Simulation summary

formula; symmetry; case; functional; remark; cell volume per atom [A^3/atom]; observed
Y2RePt3Si4; P-4m2; -; HISS; -; 16.8; -
ZnGeAs2; Pmm2; -; PET-OMAD-S (machine-learned potential); -; 22.5; ZnGeAs2 (I-42d): volume 22.40 Å³/atom (diffraction)
CuAlF6; P-3; -; r2SCAN; doubtful; 10.7; -
tetragonal perovskite SrSnO3; -; biaxially strained by +1.5% in the (001) plane; PBEsol; -; 13.5; unstrained SrSnO3 (Pnma): volume 13.07 Å³/atom (diffraction)
CaMg5Ga2; Immm; -; r2SCAN; -; 22.8; -
Ta2InSe2S2; Imm2; -; r2SCAN; -; 23.1; -
CaAg2S2; P-3m1; at p = 5 GPa; r2SCAN; -; 19.4; -
Mg3Nb6O11; P-3m1; biaxially strained by -0.75% in the (0001) plane; r2SCAN; -; 11.7; unstrained Mg3Nb6O11 (P-3m1): volume 11.80 Å³/atom (diffraction)
TaCo2; Fd-3m; -; PET-OMat-S (machine-learned potential); -; 12.6; volume 12.59 Å³/atom (diffraction)
ZnIn2GeO6; R3; -0.8% [0001] uniaxial strain; HSE06; -; 11.2; -
Sn3Ge7Si2; Cm; -; PET-OMat-S (machine-learned potential); -; 26.2; -
La3Au3Al4Ga2; Cm; -; r2SCAN; -; 22.5; -
La5ZnPb3; P63/mcm; -; PBEsol; -; 30.7; -
Pb4H6Cl10Si4; P-1; -; LDA; -; 22.6; -
CuGe4Se5; Immm; -; r2SCAN; -; 20.7; -
CaLi2Ga; Fm-3m; -; HSE06; -; 20.1; -
YPd2Ge2; P4/nmm; -; PET-OMat-S (machine-learned potential); -; 18.7; -
Mo3RuIrPt; Amm2; +1.2% [001] uniaxial strain; PET-OMat-S (machine-learned potential); -; 15.1; -
PtN2O2; R-3m; -; r2SCAN+rVV10; -; 13.3; -
Ti3S5Se; P3m1; -; rev-vdW-DF2; -; 19.3; -
chalcopyrite-type ZnGeP2; -; biaxially strained by -1.5% in the (110) plane; PET-OMat-S (machine-learned potential); -; 20.0; unstrained ZnGeP2 (I-42d): volume 20.05 Å³/atom (diffraction)
RuNiPtAl; F-43m; -; SOGGA; -; 13.2; -
NbMoCr3C2; Cm; -1% [001] uniaxial strain; PET-MAD-S 1.6 (machine-learned potential); -; 10.8; -
V5RhIn2; P-4m2; -; r2SCAN; -; 15.0; -